DFT results

DD-RSH-CAM gives As4S5 [P21] a theoretical direct band gap of 3.034 eV.
r²SCAN predicts that Ti2Sn2Te3SSe4 [P1] (shear strain of +1.2% between the [010] and [001] directions) has a theoretical direct band gap of 0.580 eV.
GGA-PBEsol predicts that Zn7S4TeSe2 [Cm] has a theoretical direct band gap of 0.931 eV.
HSE gives ordered ZnS0.75Se0.25 [P-4m2] (at a pressure of 16 GPa) a theoretical direct band gap of 3.604 eV.
vdW-DF-cx gives Sc3In2Al2N7 [R-3m] ((0001)-plane biaxial strain: +2%, cell clamped out of plane) a theoretical direct band gap of 1.268 eV.
HISS predicts that CsKTe [R-3m] has a theoretical direct band gap of 3.080 eV.
B3LYP gives Al3As2Sb [P3m1] (at a pressure of 2 GPa) a theoretical direct band gap of 1.710 eV.
revM06 gives Cs2N3I [P4/mbm] a theoretical direct band gap of 6.650 eV.
r2SCAN0 gives YRhTe [F-43m] a theoretical direct band gap of 1.733 eV.
LC-ωPBE predicts that Hf2N2Se [Immm] has a theoretical direct band gap of 8.095 eV.
TASK gives SiH3I [Pmn21] a theoretical direct band gap of 5.355 eV.
DD-PBE0 gives hexagonal Al4SiC4 (under biaxial strain of +0.75% in the (0001) plane) a theoretical direct band gap of 2.649 eV. Experimentally, unstrained Al4SiC4 (hexagonal wurtzite-type Al4SiC4, P63mc) has a smallest direct gap of 3.2 eV (phase modulated spectroscopic ellipsometry).
DD-r2SCANH predicts that Ba2SrO3 [Immm] has a theoretical direct band gap of 4.430 eV.
DD-RSH-CAM predicts that Bi4Se3O4 [Amm2] (under biaxial strain of -2.4% in the (010) plane) has a theoretical direct band gap of 1.728 eV.
TASK predicts that ordered AlP0.75As0.25 [Amm2] (under biaxial strain of -4.5% in the (010) plane) has a theoretical direct band gap of 1.386 eV.
HSE predicts that RhNbO4 [Cmmm] (remark: doubtful) has a theoretical direct band gap of 0.916 eV.
DD-RSH-CAM predicts that ScGaWO6 [P-31c] has a theoretical direct band gap of 5.083 eV.
MGGAC predicts that ordered Mg0.5Cd0.5Se [Pmc21] has a theoretical direct band gap of 2.923 eV.
HSE gives In6AlAs7 [R3m] a theoretical direct band gap of 0.601 eV.
optB88-vdW gives In2AlN3 [Cmc21] a theoretical direct band gap of 1.141 eV.
mTASK gives Cd2MgCaSe4 [P2/m] a theoretical direct band gap of 2.309 eV.
HSE12 gives Mg2SiO4 [P-3m1] (+2.4% uniaxial strain along [1-100], other dimensions held) a theoretical direct band gap of 7.026 eV. Measurements on unstrained Mg2SiO4 (forsterite, Pnma) find a band gap of 8.4 eV (single crystal).
r²SCAN gives SrGaPO [P3m1] a theoretical direct band gap of 2.530 eV.
r²SCAN gives AgAlSiS4 [I-4] (under biaxial strain of +0.5% in the (001) plane) a theoretical direct band gap of 3.527 eV.
HSE06+D3(BJ) gives KSnFI2 [P21/m] (under biaxial strain of +3% in the (001) plane) a theoretical direct band gap of 3.022 eV, an elastic strain energy of 4.691 meV atom⁻¹ and a direction-averaged in-plane stress σ_ip (positive for tension) of 0.780 GPa.
SCAN+rVV10 gives B5P2AsBi2 [C2] (at 5 GPa) a theoretical direct band gap of 1.696 eV.
DD-RSH-CAM gives NaAg4Br5 [I4/mmm] a theoretical direct band gap of 4.602 eV.
ωB97X predicts that 3R-GaSe has a theoretical direct band gap of 5.969 eV. In the lab, it shows a band gap of 2.1 eV (Photoluminescence).
HSE gives InAlAsSb [Pmm2] a theoretical direct band gap of 0.809 eV.
LC-ωPBE gives LaTeBr [P4/nmm] a theoretical direct band gap of 5.589 eV.
OFR2 gives K2O [P42/mnm] a theoretical direct band gap of 0.647 eV.
HSE predicts that Tl2PdCl3Br [Amm2] (+0.8% strain applied along the [001] axis) has a theoretical direct band gap of 2.641 eV.